Calculated properties

| crystal | space group | case | functional | remark | result | observed |
|---|---|---|---|---|---|---|
| wurtzite-stannite Ag₂ZnSiS₄ | - | germanium dopant on a silicon site, 1-in-4 replacement | HSE06 | - | substitutional energy 1.00 eV | - |
| SrMg4Ag2 | P42/mnm | - | vdW-DF-C09 | doubtful: it includes the strain energy of another functional's geometry | E_form -0.22 eV per atom | - |
| Hf₃Cu₄Si₄ | C2/m | gallium dopant on a silicon site (3-fold site), 1-in-12 replacement | HSE12s | - | density of electronic states g(E) within roughly 0.4 eV on either side of the Fermi level 0.300 states/eV per atom | - |
| Sb₂Se₂Te | R3m | iodine dopant on a tellurium site, 1-in-7 replacement | r2SCAN+D3(BJ) | - | calculated largest energy gap near the Fermi level 0.596 eV; calculated HOMO-LUMO energy gap ΔEHL 0.000 eV | - |
| NbPd2 | Immm | - | optB88-vdW | - | density of electronic states g(E) within roughly 0.4 eV on either side of the Fermi level 0.643 states/eV per atom | - |
| Zr₃Ta₂Ge₃ | P6₃/mcm | yttrium dopant on a zirconium site, 1-in-12 replacement | r²SCAN | - | substitutional energy 0.14 eV | - |
| δ-TaNO | - | neutral vacancy on the oxygen sublattice, supercell size: 30 atoms | GW (G₀W₀@r2SCAN) | - | calculated largest energy gap near the Fermi level 1.484 eV; calculated HOMO-LUMO energy gap ΔEHL 0.878 eV | undoped TaNO (P21/c): band gap 2.4 eV (powder, diffuse reflectance) |
| FrCuCl₃ | C2/c | oxygen dopant on a chlorine site (5-fold site), 1-in-18 replacement | r²SCAN | - | unit-cell edge length a 7.404 angstrom; b-axis lattice constant 12.65 angstrom; c lattice constant 6.120 angstrom; mean nearest-neighbor distance dNN of the dopant site 1.820 angstrom; relative change in volume per atom -0.512 % | - |
| BaMg2AuAg | I4mm | (100) surface, 8.9 Å film | PBEsol+D3(BJ) | - | calculated band-gap energy 0.00 eV | - |
| Mn₂IrRh₂PtAl₂ | P4̄m2 | - | HSE06 | - | magnetization M 1.18 Bohr magnetons per atom | - |
| CrAlSe₃ | Cmc2₁ | neutral chromium self-interstitial, supercell size: 30 atoms | r²SCAN | - | total magnetic moment per cell 24 μB; largest atomic spin magnetic moment 3.846 μB | - |
| BaAlSiF | P4/nmm | neutral vacancy on the silicon sublattice, pure-element reservoirs, 32-atom supercell | rVV10 | doubtful: it includes the strain energy of another functional's geometry | defect formation energy 1.30 eV | - |
| AgZnAlTe₃ | P1 | - | HSE06 | - | calculated band-gap energy 1.49 eV | - |
| PtNi₄Cu₄ | I4/mmm | (100) face, 11.4 Å thin film | EAM (force field) | - | surface formation energy 2.05 J/m^2 | - |
| CsKSe5 | Cm | neutral Cs vacancy, 28-atom cell | HSE06 | - | calculated largest energy gap near the Fermi level 1.556 eV; calculated HOMO-LUMO energy gap ΔEHL 0.000 eV | - |
| TlInCl6 | C2 | - | r²SCAN | - | calculated band-gap energy 2.99 eV | - |
| CdHg3STe3 | Amm2 | Cl substituting for S, 1 in 4 | PBEsol | - | substitutional energy -0.16 eV | - |
| LaTiPt₂Zn | I4̄m2 | - | r²SCAN | - | density of electronic states g(E) within roughly 0.2 eV on either side of the Fermi level 1.012 states/eV per atom | - |
| MgLaIr₂Ge₂ | P3̄m1 | (101̄0) face, 7.5 Å thin film | PBEsol | doubtful | density of electronic states g(E) within roughly 0.2 eV on either side of the Fermi level 0.707 states/eV per atom | - |
| Ru₄CuAl₅ | P4/mmm | (110) face, 8.5 Å thin film | r²SCAN | - | vacuum work function 4.76 eV | - |
| Co₂NiB | I4̄ | (110) face, 11.8 Å thin film | HSE06 | doubtful: the cells may differ in a second way, such as a distortion that only some of them made, so their differences needn't come from the stated change | density of electronic states g(E) within roughly 0.2 eV on either side of the Fermi level 0.145 states/eV per atom; near-EF spin polarization 68.26 % | - |
| Fe₃In₂Si₃ | P1̄ | - | SevenNet-0 (machine-learned potential) | - | K0 149 GPa | - |
| Ti₂FePt₂CuAl₂ | P4̄m2 | silver dopant on a copper site, 1-in-4 replacement | MACE-MPA-0 (machine-learned potential) | - | substitutional energy 0.63 eV | - |
| Rb₂PdCl₃I | Amm2 | - | PBEsol | - | isotropic shear modulus μ (Hill approximation) 6.82 GPa; VRH Young's modulus 17.09 GPa; Hill-averaged Poisson ratio 0.252; longitudinal wave velocity of the polycrystalline aggregate 2.404 km/s; S-wave velocity of the polycrystalline material 1.383 km/s | - |